## orthorhombic Mn$_{3}$FeV$_{2}$Al$_{2}$ in #69
AM05 results
remark: doubtful
calculated band-gap energy: 0.00 eV

## monoclinic vanadium(III) bromide in #12
r²SCAN+D3(BJ) results
ρ: 4.458 g/cm³
average distance from each atom to its closest neighbor: 2.533 Å
length of lattice vector a: 6.368 Å
lattice parameter b: 11.06 Å
unit-cell edge length c: 6.490 Å
conventional unit-cell parameter β: 108.7 deg
observed: VBr3 (R-3): density 4.41 g/cm³ (X-ray density)

## trigonal SnHfMoS$_{6}$ in #156
PBEsol+SOC results
density of states within about 0.2 eV of the Fermi energy: 0.209 states/eV per atom

## CBr4N2S3 in Pna21, at 2 GPa
r²SCAN+D3(BJ) results
lowest optical phonon frequency at Γ (imaginary shown as negative): 36.63 cm^-1

## rhombohedral Ti$_{3}$MoC$_{4}$ in #166
PET-MAD-S 1.6 (machine-learned potential) results
volume per atom: 10.2 Å³/atom

## monoclinic TiCrNb$_{2}$C$_{4}$ in #12
DFT (PBEsol) results
volume per atom: 10.1 Å³/atom

## rhombohedral TlGaF$_{6}$ in #148, keeping the InGaF$_{6}$ lattice
SevenNet-l3i5 (machine-learned potential) results
C44: 42.70 GPa
ν (Hill average): 0.193
longitudinal acoustic velocity (polycrystalline average): 3.368 km s⁻¹
S-wave velocity of the polycrystalline material: 2.077 km s⁻¹
elastic Debye temperature θ$_{D}$: 281.9 K

## rhombohedral KBiSn$_{2}$O$_{6}$ in #146
MACE-MPA-0 (machine-learned potential) results
B$_{0}$: 102 GPa

## cubic RhSn$_{2}$ in #225
PET-OMat-S (machine-learned potential) results
longitudinal acoustic velocity (polycrystalline average): 3.776 km s⁻¹
S-wave velocity of the polycrystalline material: 1.410 km s⁻¹
elastic Debye temperature θ$_{D}$: 170.2 K

## trigonal NiPb$_{4}$ in #152
HSE06 hybrid DFT results
calculated band-gap energy: 0.00 eV

## monoclinic NaSnF$_{2}$I in #11
PET-MAD-S 1.6 (machine-learned potential) results
remark: without LO-TO splitting
highest Γ-point phonon frequency: 392 cm^-1

## monoclinic C$_{6}$H$_{8}$N$_{2}$O$_{2}$ in #14, (010) plane strained biaxially by +1%
r²SCAN+D3(BJ) results
volume per atom: 8.6 Å³/atom
observed: unstrained C6H8N2O2 (P21/c): volume 9.13 Å³/atom (100 K, diffraction)

## monoclinic Y$_{4}$Co$_{2}$Sn$_{5}$ in #12
DFT (PBEsol) results
remark: without LO-TO splitting
highest Γ-point phonon frequency: 256 cm^-1

## monoclinic CrRuFe$_{2}$P$_{4}$ in #6
MACE-MPA-0 (machine-learned potential) results
remark: without LO-TO splitting
highest Γ-point phonon frequency: 396 cm^-1

## orthorhombic GaB$_{7}$N$_{8}$ in #44
r²SCAN+D3(BJ) results
ρ: 2.746 g/cm³
average distance from each atom to its closest neighbor: 1.477 Å
length of lattice vector a: 2.578 Å
lattice parameter b: 26.57 Å
unit-cell edge length c: 4.546 Å
mean Ga-site bond distance (CN = 3): 1.648 Å

## rhombohedral In$_{4}$Al$_{3}$P$_{5}$Bi$_{2}$ in #160
PET-MAD-S 1.6 (machine-learned potential) results
volume per atom: 21.5 Å³/atom

## AgAu5In4Sb4 in P-1, at 1.5 GPa
BEEF-vdW results
volume per atom: 25.4 Å³/atom

## LaTeSe2O in P4/nmm
DFT (PBEsol) results
formation enthalpy: -1.63 eV atom⁻¹

## monoclinic ZrSnMoO$_{6}$ in #8
HSE06 hybrid DFT results
magnetic moment: 0.22 μB/atom

## Ba3SrZn3H14 in P31m
PBEsol+D3 results
calculated band-gap energy: 0.91 eV

## cubic Mg$_{2}$SnSe$_{4}$ in #227
HSE06 hybrid DFT results
calculated band-gap energy: 0.45 eV

## tetragonal Ag$_{4}$InSnSb$_{2}$ in #115
r2SCAN meta-GGA results
volume per atom: 22.0 Å³/atom

## orthorhombic NbWTa$_{2}$Te$_{8}$ in #25
r²SCAN+rVV10 results
length of lattice vector a: 3.646 Å
lattice parameter b: 14.10 Å
unit-cell edge length c: 6.322 Å
ρ: 8.475 g/cm³
average distance from each atom to its closest neighbor: 2.764 Å

## CsBe4As3 in P4/mmm, +1.5% uniaxial strain along [001]
DFT (PBEsol) results
volume per atom: 18.5 Å³/atom

## monoclinic Fe$_{9}$Al$_{2}$Ga in #12, C2/m-ordered
MACE-MPA-0 (machine-learned potential) results
formation enthalpy: -0.17 eV atom⁻¹

## tetragonal LaCoAl$_{6}$ in #123, keeping the LaCoGa$_{6}$ lattice
HSE03 results
B$_{0}$: 100 GPa

## tetragonal Fe$_{2}$NiB in #82, [001] axis strained uniaxially by -0.5%
HSE06 hybrid DFT results
density of states within about 0.4 eV of the Fermi energy: 0.326 states/eV per atom
spin polarization P close to the Fermi level: -38.11 %
largest atomic spin magnetic moment: 3.126 μ_B

## cubic Cs$_{2}$PF$_{6}$ in #225
r2SCAN meta-GGA results
ρ: 3.788 g/cm³
average distance from each atom to its closest neighbor: 2.105 Å
length of lattice vector a: 8.964 Å
mean P-site bond distance (CN = 6): 1.792 Å

## cubic Co$_{7}$Au in #225
WC results
magnetic moment: 1.47 μB/atom

## tetragonal CdHfF$_{6}$ in #123, (001) plane strained biaxially by -1.5%
DFT (PBEsol) results
real refractive index (193 nm): 1.623
imaginary refractive index (193 nm): 0.207

## MgZrSe2 in P63/mmc
DFT (PBEsol) results
formation enthalpy: -1.29 eV atom⁻¹

## RaCaScNbO6 in F-43m
DFT (PBEsol) results
formation enthalpy: -3.13 eV atom⁻¹